{"compound": "ScMn2Si2", "space_group": "#139", "method": "r2SCAN+rVV10", "magnetic moment per atom [μB per atom]": 0.9}
{"compound": "FePb", "space_group": "#191", "method": "PBEsol", "magnetic moment per atom [μB per atom]": 1.1}
{"compound": "YFeOSe2", "space_group": "#12", "method": "r2SCAN", "magnetic moment per atom [μB per atom]": 0.7}
{"compound": "Zr2FeRh", "space_group": "#123", "method": "LAK", "magnetic moment per atom [μB per atom]": 0.2}
{"compound": "L10 manganese aluminum", "system": "(110) in-plane biaxial strain of -1.6%", "method": "PBEsol", "magnetic moment per atom [μB per atom]": 1.1}
{"compound": "MnCo5P", "space_group": "#123", "method": "r2SCAN", "magnetic moment per atom [μB per atom]": 1.4}
{"compound": "LaMn2Ge2", "space_group": "Fmmm", "method": "MS-PBEl", "magnetic moment per atom [μB per atom]": 1.5, "lab value": "LaMn2Ge2 (I4/mmm): net moment = 0.624 μB/atom (roughly, the net moment of a noncollinear order, at 10 K, by SQUID magnetometry, on a single crystal)"}
{"compound": "Cd2Mn2SeTe3", "space_group": "#156", "system": "lattice parameters set to Cd2Zn2SeTe3 values", "method": "HSE03", "magnetic moment per atom [μB per atom]": 1.2}
{"compound": "MgTi2Au3", "space_group": "P4/mmm", "method": "LDA+SOC", "magnetic moment per atom [μB per atom]": 0.0}
{"compound": "MnCoZn4", "space_group": "P4/mmm", "system": "-1% uniaxial strain along [100]", "method": "vdW-DF2", "magnetic moment per atom [μB per atom]": 0.4}
{"compound": "MnRuNiAl", "space_group": "#216", "system": "[001] axis strained by +2.25%, remaining dimensions unchanged", "method": "HSE06", "magnetic moment per atom [μB per atom]": 1.1}
{"compound": "CoNi5", "space_group": "#123", "system": "uniaxially strained by -0.8% along [110]", "method": "HSE03", "magnetic moment per atom [μB per atom]": 1.0}
{"compound": "Pr2CuNi3B4", "space_group": "#21", "method": "r2SCAN+SOC", "magnetic moment per atom [μB per atom]": 0.5}
{"compound": "V2AlZn5", "space_group": "#21", "method": "PBEsol", "magnetic moment per atom [μB per atom]": 0.6}
{"compound": "YNiRh", "space_group": "#187", "system": "lattice parameters set to YNiCu values", "method": "HSE06", "magnetic moment per atom [μB per atom]": 0.0}
{"compound": "LuMn2O6", "space_group": "P-31m", "method": "optB88-vdW", "magnetic moment per atom [μB per atom]": 0.6}